Computed values

3R-molybdenum diselenide was studied in LDA, where its atomic volume equals 19.3 A^3/atom.
Ga2InN3 (R3) was studied in PBEsol, where its hole effective mass (harmonic mean over directions) equals 0.283 m_e.
In4GaAlAs6 (P3m1) was studied in HSE06, where its calculated electronic band gap equals 0.76 eV.
Pb3ZrHf2O9 (P4/mmm) (on the lattice of Ba3ZrHf2O9) was studied in r2SCAN, where its calculated electronic band gap equals 2.84 eV.
2H graphite (carbon) (+3% biaxial strain in the (0001) plane, other dimensions held) was studied in vdW-DF (remark: doubtful), where its lowest zone-center optical phonon frequency (negative if imaginary) equals 28.00 1/cm.
ordered CsCl0.75Br0.25 (Pmmm) was studied in GW (G0W0 from PBE), where its calculated minimum direct energy gap equals 7.204 eV.
zirconium germanate (I-4m2) (at 6 GPa) was studied in r2SCAN, where its me* equals 0.60 m_e.
cubic BaSnO3 (Pm-3m) was studied in PBE, where its Hill-averaged Poisson ratio equals 0.206, its vL (polycrystal) equals 5.920 km s⁻¹, its isotropic aggregate VS equals 3.601 km s⁻¹ and its elastic Debye temperature θD equals 479.7 K. As measured, BaSnO3 (Pm-3m) has a Poisson's ratio of 0.22 (cubic, ceramic, 298 K, about 95% dense, derived from measured E and G), a longitudinal speed of sound of 6373 m/s, or 6.373 km/s (cubic, ceramic, ultrasonic pulse-echo), a transverse speed of sound of 3.81 km/s (at 95% of the theoretical density, at room temperature, by ultrasonic pulse-echo, on a sintered polycrystal) and a Debye temperature of 497 K (single crystal, calorimetric, flux-grown, undoped).
Ba2TiNbSe6 (P-3m1) was studied in PET-OMAD-S (machine-learned potential), where its atomic volume equals 25.1 A^3/atom.
Within PBEsol, FeB-type titanium monosilicide (Pnma) (+2.4% uniaxial strain along [001]) is found to have a density of states within about 0.2 eV of the Fermi energy of 0.328 states/eV per atom, a strain energy per atom of 7.127 meV atom⁻¹ and an applied uniaxial stress (σ > 0 for tension) of 6.560 GPa.
Within optB88-vdW, ordered Zr0.75Ti0.25O2 (Amm2) (remark: doubtful) is found to have a hole effective mass (harmonic mean over directions) of 1.769 m_e.
manganese telluride (Cmcm) (-2% uniaxial strain along [010]) was studied in PBEsol, where its lattice constant a equals 3.919 Å, its unit-cell edge length b equals 7.240 Å, its c equals 5.834 Å, its ρ equals 7.324 g/cm^3, its mean nearest-neighbour distance equals 2.735 Å and its d_min(Mn–first shell) equals 2.735 Å. In the lab, unstrained MnTe (hexagonal, P63/mmc) shows a density of 6 g/cm³ (298 K).
Within optB88-vdW, cubic YSn3 (-3.6% uniaxial strain along [111], other dimensions held) (remark: without LO-TO splitting) is found to have a highest optical phonon frequency at Γ of 151 1/cm.
BaBiO2Cl (Cmcm) (+1% biaxial strain in the (001) plane) was studied in LDA (remark: without LO-TO splitting), where its highest optical phonon frequency at Γ equals 560 1/cm.
rutile (titanium dioxide) (+2% uniaxial strain along [100]) was studied in CHGNet 0.3.0 (machine-learned potential), where its atomic volume equals 10.7 A^3/atom. Measurements on unstrained TiO2 (P42/mnm) find a volume of 10.38 Å³/atom (diffraction).
Within LDA, Cs2RbGe3I9 (P-3m1) is found to have a calculated electronic band gap of 0.16 eV.
Within PBE+D3, AlB3As4 (Imm2) is found to have a calculated electronic band gap of 0.41 eV.
Within RPBE, α-V2O5 (Pmmn) (+1% biaxial strain in the (100) plane) is found to have a calculated minimum direct energy gap of 2.151 eV. As measured, unstrained V2O5 (Pmmn) has a smallest direct gap of 2.3 eV (powder, diffuse reflectance).
carbon dioxide (R32) was studied in PET-OMAD-S (machine-learned potential) (remark: without LO-TO splitting), where its highest optical phonon frequency at Γ equals 1234 1/cm. As measured, CO2 (alpha-CO2 (cubic), Pa-3) has a highest zone-centre phonon of 2344 cm⁻¹ (film, 65 K, infrared transmission spectroscopy).
Within MACE-MPA-0 (machine-learned potential), SrAl2B2S7 (R32) is found to have an atomic volume of 26.9 A^3/atom.
zirconium silicate (C2) was studied in HSE06@PBE, where its calculated electronic band gap equals 6.42 eV. In experiments on ZrSiO4 (phase not stated), the band gap is 6.5 eV (approximate).
Ti4C3N (Pm-3m) was studied in r2SCAN, where its atomic volume equals 10.0 A^3/atom.
Within PBEsol, ErTlSe2 (R-3m) is found to have an atomic volume of 27.3 A^3/atom.
Ba2SrTi3O9 (P4/mmm) (-4.5% uniaxial strain along [100], other dimensions held) was studied in GLLB-SC, where its calculated minimum direct energy gap equals 3.925 eV.